CCr4Mo4N7 (P3m1, no. 156) was studied in PBE (remark: doubtful), where its DOS within ~0.4 eV of E_F equals 0.579 states/eV per atom.
Within SevenNet-0 (machine-learned potential), O substituting for N (next to 4 Sc and 2 Y) in Y2Sc3N5 (Immm) (1 in 15) is found to have an energy of substitution of -3.05 eV.
Within LDA, a (11-20) slab of hcp Rh (P6_3/mmc, no. 194) (6.8 Å film) is found to have a DOS within ~0.2 eV of E_F of 2.007 states/eV per atom.
Within HSEsol, Hf6O16SiSn (C2/m, no. 12) is found to have a calculated band-gap energy of 4.09 eV.
A (001) slab of CSn (Pnnm, no. 58) (7.1 Å film) was studied in PBE, where its DOS within ~0.2 eV of E_F equals 0.273 states/eV per atom.
Within PBE, a (11-20) slab of As4B2Ga3Sb (R3m, no. 160) (7.7 Å film) is found to have a surface energy σ of 0.22 J m⁻².
Ge2PbSe4Sn (Pm, no. 6) was studied in r²SCAN+rVV10 (remark: doubtful), where its effective mass of electrons equals 0.25 m₀.
A (10-10) slab of B4 OZn (11.4 Å film) was studied in RPBE, where its ionisation energy equals 5.67 eV. When it is measured, the ionisation energy is 7.82 eV ((10-10) face).